r²SCAN+rVV10 predicts that Hf$_2$SnS$_3$Se$_3$ (space group R3) (on the lattice of Hf2TiS3Se3) (remark: without LO-TO splitting) has a maximum zone-center phonon frequency (no LO-TO splitting) of 333 1/cm. SevenNet-l3i5 (machine-learned potential) gives ordered Nb$_{2.5}$Ta$_{0.5}$Ir (space group P-4m2) a volume per atom of 17.4 Å³/atom. HSE06 predicts that ordered MoGe$_{0.5}$Si$_{1.5}$ (space group Amm2) has a ΔH$_f$ of -0.44 eV/atom. LDA predicts that Ag2AuCu (space group P4/mmm) has a volume per atom of 15.0 Å³/atom. r²SCAN gives Cu$_7$Al (space group Fm-3m) an electron-phonon resistivity at 300 K of 3.5 μΩ cm. HSE06 predicts that CsCl-type caesium iodide has a calculated electronic band gap of 4.77 eV. In experiments on CsI (Pm-3m), the band gap is 6.14 eV (9 K, three-photon spectroscopy). r²SCAN predicts that ordered Sn$_{0.25}$Si$_{0.375}$Ge$_{0.375}$ (space group Pm) (remark: without LO-TO splitting) has a maximum zone-center phonon frequency (no LO-TO splitting) of 395 1/cm. GGA-PBEsol gives Ta$_4$NbW (space group Amm2) a volume per atom of 17.2 Å³/atom. r²SCAN predicts that Sn$_3$InO (space group Pm-3m) has a lattice constant a of 4.867 Å, a volumetric mass density of 7.014 g/cc, a mean nearest-neighbor separation of 2.635 Å, a shortest bond length from Sn to its first coordination sphere of 2.434 Å and a maximum first-shell bond length around tin of 2.434 Å. GGA-PBEsol predicts that diamond (carbon) (-1.2% uniaxial strain along [111]) has an E$_{strain}$ of 3.370 meV per atom and a stress along the uniaxial loading direction (positive for tension) of -15.06 GPa. GFN1-xTB (tight binding) predicts that ordered AlP$_{0.5}$As$_{0.25}$Sb$_{0.25}$ (space group R3m) (at 8 GPa) has a volume per atom of 20.3 Å³/atom. SCAN+rVV10 gives Po$_3$Se$_2$S$_4$ (space group P1) a m$_h$* (harmonic average over directions) of 0.225 mₑ. r²SCAN+SOC gives InScAl$_3$Sb$_5$ (space group Imm2) a volume per atom of 31.8 Å³/atom. r²SCAN gives BaPdO$_3$ (space group C2/m) a lattice constant a of 10.01 Å, a lattice constant b of 5.702 Å, a length of lattice vector c of 5.316 Å, a volumetric mass density of 6.486 g/cc, a mean nearest-neighbor separation of 2.158 Å and an angle between the a and c axes of the conventional cell of 100.2 °. GGA-PBEsol predicts that CoZn$_3$ (space group I4/mmm) (remark: without LO-TO splitting) has a maximum zone-center phonon frequency (no LO-TO splitting) of 230 1/cm. LDA gives B4PAsSb2 (space group Amm2) (+0.75% biaxial strain in the (010) plane) a calculated electronic band gap of 0.75 eV. r²SCAN+rVV10 predicts that Cu$_6$SnTeSe$_4$S$_4$ (space group Imm2) has an electronic density of states near the Fermi level (within about 0.4 eV) of 0.300 states/eV per atom. EAM (force field) gives Co$_7$Cu (space group Fm-3m) a longitudinal wave velocity of the polycrystalline aggregate of 5.366 km/s, an isotropic aggregate V$_S$ of 2.635 km/s and a θ$_D$ from elastic constants of 393.4 K. AM05 predicts that W6IrAl (space group Pm-3) has a volume per atom of 15.1 Å³/atom. HSE06+BSE predicts that NaLiGeF$_6$ (space group P312) has a ground-state direct-exciton binding energy of 3.215 eV, a lowest bright exciton energy of 6.371 eV and a refractive index at 589 nm including excitonic effects of 1.451. r²SCAN+SOC gives ordered Sn$_{0.5}$Si$_{2.5}$P$_4$ (space group Pm) (remark: doubtful: the gap is so narrow that the bands may be inverted) a m$_h$* (harmonic average over directions) of 0.764 mₑ. HISS predicts that TlBiS2 (space group R3m) has a calculated minimum direct band gap of 1.393 eV. Experimentally, TlBiS2 (R-3m) has a band gap of 0.4 eV. SCAN predicts that ordered Si$_{0.5}$Ge$_{0.5}$SSe (space group P2$_1$) (remark: doubtful: it includes the strain energy of another functional's geometry) has a ΔH$_f$ of -0.48 eV/atom. PET-MAD-S 1.6 (machine-learned potential) gives TiWCu (space group P4/nmm) (remark: without LO-TO splitting) a maximum zone-center phonon frequency (no LO-TO splitting) of 270 1/cm. HISS predicts that Pd$_2$In$_3$ (space group P-3m1) (remark: doubtful: differences from other cells or methods may come from unequal k-meshes, smearings or other settings; without LO-TO splitting) has a maximum zone-center phonon frequency (no LO-TO splitting) of 190 1/cm. GGA-PBEsol gives B2 YZn (space group Pm-3m) (at 2 GPa) an electronic density of states near the Fermi level (within about 0.2 eV) of 1.164 states/eV per atom, a Fermi velocity averaged over the Fermi surface of 2.800 10⁵ m/s, an arithmetic mean of the Voigt and Reuss shear moduli of 36.18 GPa, a VRH-averaged elastic modulus E of 93.31 GPa, an elastic stiffness constant C$_{11}$ of 103.1 GPa and an elastic stiffness constant C$_{12}$ of 59.29 GPa. When YZn (Pm-3m) at ambient pressure is measured, the C11 is 94 GPa and the C12 is 46.5 GPa (single crystal, single-crystal measurement). HSE06 gives Ag$_2$CdGeS$_4$ (space group I-42m) (remark: without LO-TO splitting) a maximum zone-center phonon frequency (no LO-TO splitting) of 381 1/cm. PBEsol+U gives ordered EuCuSi$_{0.5}$Ge$_{0.5}$ (space group P-6m2) (on the lattice of Ca2Cu2SiGe) a calculated electronic band gap of 0.00 eV. r²SCAN gives LaAuPdGe2 (space group I-4m2) a volumetric mass density of 9.685 g/cc, a mean nearest-neighbor separation of 2.701 Å, a lattice constant a of 4.420 Å, a length of lattice vector c of 10.31 Å and a mean distance d$_{avg}$ of the 4 nearest atoms from the Pd site of 2.581 Å. GGA-PBEsol gives CaGaH$_5$ (space group P2$_1$) an ε(0) of 20.5. r²SCAN+D4 predicts that Mg2Zn4SSe2Te3 (space group Pm) has an average high-frequency dielectric constant of 6.164 and an isotropically averaged refractive index n(λ → ∞) of 2.483. MACE-MPA-0 (machine-learned potential) gives ordered CsSr$_{0.5}$Ca$_{0.5}$IBr$_2$ (space group I4/mmm) a ΔH$_f$ of -2.03 eV/atom.